First-principles data

| crystal | space group | case | method | remark | result | expt. |
|---|---|---|---|---|---|---|
| WMo3Te8 | Pmm2 | +1.6% biaxial strain in the (010) plane | r2SCAN+rVV10 | - | theoretical band gap 0.77 eV | - |
| Ge2Si | Imma | +2.25% shear strain between [001] and [100] | r²SCAN | - | electron effective mass 0.22 m_e | - |
| cubic TiC | - | pressurized to 8 GPa | MEAM (force field) | - | volume per atom 10.5 A^3/atom | TiC (Fm-3m) at ambient pressure: volume = 10.13 Å³/atom (diffraction) |
| Sc₂In₂AlN₅ | Imm2 | - | DFT-LDA | doubtful | mh* (harmonic average over directions) 0.440 m_e | - |
| Zn₂InAlO₅ | P6₃/mmc | (0001)-plane biaxial strain: +2%, cell clamped out of plane | GGA-PBEsol | - | static εr 11.0 | - |
| ordered Ge₀.₁₂₅Si₀.₈₇₅ | R3 | biaxially strained by -4.5% in the (0001) plane | Tersoff (force field) | - | volume per atom 17.7 A^3/atom | - |
| Sn5Si2C | P3m1 | - | SCAN | doubtful: it includes the strain energy of another functional's geometry | ΔEf 0.66 eV/atom | - |
| RuSi | F4̄3m | - | revPBE | doubtful: the cell is unstable against strain in DFT | bulk modulus K 126 GPa | - |